Crystal  Space group  Case  Theory  Remark  Result  observed
VCr<sub>7</sub>  #139  -  r2SCAN-L  -  formation energy 0.03 eV/atom  -
cobalt aluminide  #198  -  HSE06 hybrid DFT  -  volume 11.7 Å^3/atom  -
MgHf3N4  Pm-3m  +3.6% shear strain between [001] and [110]  r2SCAN meta-GGA  without LO-TO splitting  ω<sub>max</sub>(Γ) 554 cm-1  -
CaCrBr<sub>5</sub>Cl  #1  -  HSE06 hybrid DFT  -  magnetic moment 0.25 μB per atom  -
Hf<sub>4</sub>P  #221  -  HSE06 hybrid DFT  -  bulk elastic modulus 127 GPa  -
CdPb<sub>2</sub>SnTe<sub>4</sub>  #10  -  DFT (PBEsol)  -  Hill shear modulus 21.76 GPa; VRH Young's modulus 56.62 GPa; ν<sub>H</sub> 0.301; isotropic aggregate V<sub>P</sub> 3.149 km/s; polycrystalline transverse sound velocity 1.680 km/s; Debye temperature (elastic) 177.7 K  -
hcp cadmium  #194  -  PBEsol+D3  -  calculated band gap 0.00 eV  band gap 0 eV (a metal, no gap)
Zr<sub>6</sub>PtAg  #200  -  EAM (force field)  -  Hill shear modulus 18.18 GPa; VRH Young's modulus 51.50 GPa; elastic modulus C<sub>11</sub> 192.4 GPa; elastic modulus C<sub>12</sub> 57.73 GPa; elastic modulus C<sub>44</sub> 4.28 GPa; ν<sub>H</sub> 0.416  -
yttrium zirconate  #12  -  DD-RSH-CAM  -  calculated lowest direct band-gap energy E<sub>dir</sub> 7.605 eV  -
Ca2Ir2GaSi  P4mm  -  PET-MAD-S 1.6 (machine-learned potential)  -  Hill shear modulus 47.78 GPa; VRH Young's modulus 112.9 GPa; elastic modulus C<sub>11</sub> 156.2 GPa; elastic modulus C<sub>12</sub> 34.21 GPa; elastic modulus C<sub>13</sub> 32.16 GPa; elastic modulus C<sub>33</sub> 65.94 GPa  -
strontium dialuminate  #15  [010] axis strained uniaxially by -2%  HSE06 hybrid DFT  -  calculated lowest direct band-gap energy E<sub>dir</sub> 5.662 eV  SrAl4O7 (C2/c): optical gap 5.11 eV (powder, doped with 15% Dy3+, combustion synthesis, UV absorption)
Mg3BN3  P4/mmm  -  DFT (PBEsol)  -  formation energy -0.90 eV/atom  -
HfZr<sub>2</sub>Rh  #123  -  DFT (PBEsol)  -  bulk elastic modulus 132 GPa  -
Sr2Ag2HfSe5  C2/m  -  r2SCAN meta-GGA  -  average electron effective mass 0.42 m_0  -
LaTi<sub>2</sub>PdAu  #107  in the LaTi<sub>2</sub>PdRh lattice  HSE06 hybrid DFT  -  calculated band gap 0.00 eV  -
Cd2Ag3  Immm  -  DFT (PBEsol)  -  formation energy -0.07 eV/atom  -
Ag<sub>2</sub>ScSn  #123  -  SOGGA  -  formation energy -0.35 eV/atom  -
In<sub>5</sub>P<sub>2</sub>As<sub>2</sub>Sb  #119  -  HSE06 hybrid DFT  -  calculated band gap 0.48 eV  -
Cs3Au2Br  Immm  at 3 GPa  DFT (PBEsol)  -  lowest optical phonon frequency at Γ (imaginary shown as negative) 14.10 cm-1  -
ordered Si<sub>0.5</sub>Ge<sub>0.5</sub>  #24  -  PET-OMAD-S (machine-learned potential)  -  Hill shear modulus 45.17 GPa; VRH Young's modulus 113.2 GPa; ν<sub>H</sub> 0.253; Vickers hardness (empirical model) 6.821 GPa; isotropic aggregate V<sub>P</sub> 5.891 km/s; polycrystalline transverse sound velocity 3.387 km/s  -
Ba6SeSTe4  C2/m  -  r2SCAN meta-GGA  -  ⟨d<sub>NN</sub>⟩ (Ba site, 6-fold coordination) 3.444 Å  -
CoTiNi<sub>2</sub>N  #123  -  MS0  doubtful: it includes the strain energy of another functional's geometry  formation energy -0.10 eV/atom  -
VIr  #221  -  PET-OMat-S (machine-learned potential)  -  volume 14.2 Å^3/atom  VIr (P4/mmm): volume 13.79 Å³/atom (diffraction)
HfNiP  #187  -  r2SCAN meta-GGA  -  average DOS within approximately ±0.2 eV of the Fermi level 0.520 states/eV per atom; mean carrier speed at the Fermi energy 4.398 10⁵ m/s; direction-averaged Drude plasma frequency 4.662 eV; intraband plasma energy for polarisation parallel to the basal plane 4.568 eV; c-axis unscreened plasma energy 4.845 eV; ⟨ρλ⟩ (orientational average) 11.22 10⁻¹⁶ Ω m²  -